DFT results

formula; symmetry; system; functional; remark; result; observed
S₆TaW₂; #8; -; optB88-vdW; -; average DOS within approximately ±0.4 eV of the Fermi level 0.291 states/eV per atom; -
Ca2Pt7GaSi3; I-4m2; La substituting for Ca, 1 in 4; HISS; -; average DOS within approximately ±0.4 eV of the Fermi level 0.242 states/eV per atom; -
Hf₂PtV₃; #166; Zn substitutional on Pt, 1-in-4 replacement; GGA-PBEsol; -; average DOS within approximately ±0.4 eV of the Fermi level 0.945 states/eV per atom; -
Nb₈Ta; #139; neutral N interstitial, 27 atoms per supercell; r²SCAN; doubtful; average DOS within approximately ±0.4 eV of the Fermi level 1.134 states/eV per atom; -
Co₄MnY; #216; Re substitutional on Mn, 1-in-4 replacement; rev-vdW-DF2; -; "average DOS within approximately ±0.4 eV of the Fermi level 1.258 states/eV per atom; spin polarization near E_F -47.77 %; largest atomic spin magnetic moment 3.582 Bohr magnetons"; -
NiRh₂S₄; #141; -; BEEF-vdW; -; average DOS within approximately ±0.4 eV of the Fermi level 0.636 states/eV per atom; -
Au₃Ba₂Ge; #25; Pd substitutional on Au (next to 3 Au), with 16.7% palladium; vdW-DF3-opt1; -; average DOS within approximately ±0.4 eV of the Fermi level 0.536 states/eV per atom; -
La₂P₂Pd₅; #123; neutral interstitial P, 36 atoms per supercell; optB88-vdW; -; average DOS within approximately ±0.4 eV of the Fermi level 0.324 states/eV per atom; -
AlCHf₃; #63; -; GGA-PBEsol; -; average DOS within approximately ±0.4 eV of the Fermi level 0.572 states/eV per atom; -
MoW; #129; neutral W vacancy defect (site 1 of 2), 32 atoms per supercell; r2SCAN+SOC; -; average DOS within approximately ±0.4 eV of the Fermi level 0.494 states/eV per atom; -
Al₄Cu₇Ga; #2; neutral Al vacancy defect (next to 3 Al, 8 Cu and 1 Ga), 24 atoms per supercell; r²SCAN; doubtful; average DOS within approximately ±0.4 eV of the Fermi level 0.234 states/eV per atom; -
InScZr₄; #12; -; GGA-PBEsol; -; average DOS within approximately ±0.4 eV of the Fermi level 1.162 states/eV per atom; -
AuPd₃Te₈; #12; neutral Pd vacancy defect (site 2 of 2), 36 atoms per supercell; r²SCAN; -; average DOS within approximately ±0.4 eV of the Fermi level 0.489 states/eV per atom; -
Al₂Pd₂Ti₃; #166; neutral Al-on-Ti antisite defect (next to 6 Al, 4 Pd and 4 Ti), 28 atoms per supercell; GGA-PBEsol; -; "average DOS within approximately ±0.4 eV of the Fermi level 0.885 states/eV per atom; spin polarization near E_F 4.32 %; total magnetization of the cell 4.534 Bohr magnetons; largest atomic spin magnetic moment 0.807 Bohr magnetons"; -
Cu₄Rh; #87; neutral O interstitial, 30 atoms per supercell; AM05; -; average DOS within approximately ±0.4 eV of the Fermi level 0.649 states/eV per atom; -
Pt5NiAl9; P3m1; neutral Al vacancy (site 1 of 9), 45-atom cell; GGA-PBEsol; -; average DOS within approximately ±0.4 eV of the Fermi level 0.245 states/eV per atom; -
Ba₂Zn; #139; Mg substitutional on Zn, 1-in-9 replacement; HSE; -; average DOS within approximately ±0.4 eV of the Fermi level 0.867 states/eV per atom; -
A15 PdV₃; -; Ru substitutional on Pd, 1-in-8 replacement; r²SCAN; -; average DOS within approximately ±0.4 eV of the Fermi level 1.176 states/eV per atom; -
Y3Ta6ON11; Amm2; close pair; GGA-PBEsol; -; "average DOS within approximately ±0.4 eV of the Fermi level 0.195 states/eV per atom; binding energy E_b of the defect pair (negative for attraction) 0.045 eV"; -
Rh2Cu5; P-1; Pt substituting for Cu (next to 8 Cu and 4 Rh), 1 in 20; GGA-PBEsol; -; average DOS within approximately ±0.4 eV of the Fermi level 1.006 states/eV per atom; -
AgCaInY; #216; Si substitutional on In, 1-in-8 replacement; r2SCAN+rVV10; -; average DOS within approximately ±0.4 eV of the Fermi level 0.453 states/eV per atom; -
CuGa₂Hf₆; #189; -; GGA-PBEsol; -; average DOS within approximately ±0.4 eV of the Fermi level 0.924 states/eV per atom; -
BaGaP2O8; C2/m; Se substituting for P, 1 in 8; GGA-PBEsol; doubtful: the average over energy may be far from the value at the Fermi level itself, and can even change the other way; average DOS within approximately ±0.4 eV of the Fermi level 0.596 states/eV per atom; -
hcp Co; P63/mmc; -; TM; -; "average DOS within approximately ±0.4 eV of the Fermi level 0.911 states/eV per atom; spin polarization near E_F -66.77 %; largest atomic spin magnetic moment 1.674 Bohr magnetons"; ordered moment = 1.71 μB (powder, for Co)